Simulation summary

| compound | symmetry | system | theory | remark | result | experiment |
|---|---|---|---|---|---|---|
| Nb2PbBaO6 | P4/mmm, tetragonal | neutral O-site vacancy (VO) (2-fold site), simulation box of 40 atoms | GGA-PBE | - | density of states N(E) averaged over approximately EF ± 0.4 eV 0.263 states/eV per atom | - |
| InLiTe2 | P3m1, trigonal | neutral In-on-Te antisite defect (InTe) (next to 3 In and 1 Li), simulation box of 36 atoms | GGA-PBEsol | - | average nearest-neighbor outward relaxation at the defect site 0.053 Å; largest displacement magnitude among host-lattice atoms 1.069 Å | - |
| TaWMoP3 | P3m1 | Zr substituting for Ta, 1 in 4 | r2SCAN meta-GGA | - | density of states N(E) averaged over approximately EF ± 0.4 eV 0.378 states/eV per atom | - |
| CsCl | - | (001)-oriented film, around 14 angstroms thick, outermost cesium swapped out for thallium | HSE06 hybrid DFT | - | conduction band minimum below the vacuum level 2.31 eV | - |
| W3Nb2 | Fmmm, orthorhombic | (010) face, t_film = 6.8 Å | GGA-PBE | - | average nearest-neighbor distance 2.749 Å; slab thickness between the outermost nuclei 4.651 Å; closest atom–atom distance 2.707 Å | - |
| Al4GaAs3Sb2 | Cm, monoclinic | neutral Al self-interstitial (Al_i), simulation box of 30 atoms | PBE+D4 | doubtful | M_tot per cell 0.000 μ_B; maximum site-projected spin moment 0.000 μ_B | - |
| ordered Mg0.8Zn0.2S | C2/m, monoclinic | (100) face, t_film = 15.9 Å | vdW-DF-cx | - | conduction band minimum below the vacuum level 3.57 eV | - |
| ordered Cd0.8Hg0.2Te | Imm2, orthorhombic | - | GGA-PBE | - | cell volume per atom 36.5 Å3/atom | - |
| ordered AlP0.75As0.25 | Amm2, orthorhombic | - | GGA-PBEsol | - | average high-frequency dielectric constant 8.611; polarization-averaged long-wavelength refractive index 2.934 | - |
| MoTe2 | - | sheet | HSE06 hybrid DFT | - | calculated Eg 1.70 eV | - |
| ordered Ta0.5Nb0.5P | Pc, monoclinic | (010) face, t_film = 4.7 Å | GGA-PBEsol | - | surface formation energy 2.33 J m⁻² | - |
| InAl2As2Sb | Imm2 | (100) surface, 8.4 Å film | DFT-LDA | - | ionization energy 5.06 eV | - |
| ZnHfO3 | R32, rhombohedral | - | DFT-LDA | - | calculated maximum bandgap in the neighbourhood of the Fermi energy 3.495 eV; calculated energy gap between occupied and unoccupied states 3.495 eV | - |
| beta-Ga2O3 | C2/m | (100) surface, 17.9 Å film | GGA-PBEsol | - | conduction band minimum below the vacuum level 4.87 eV | electron affinity = 4 eV (single crystal, (100) face, photoemission spectroscopy) |
| B2CSe | - | sheet | PBE0@PBE | doubtful | ionization energy 5.00 eV | - |
| Y2CaTeSe3 | Pm, monoclinic | - | GGA-PBEsol | - | ρ 4.768 g/cm^3; average nearest-neighbor distance 2.856 Å; lattice constant a 7.042 Å; b-axis length 4.155 Å; unit-cell parameter c 7.185 Å; ∠(a, c) of the conventional cell 105.2 ° | - |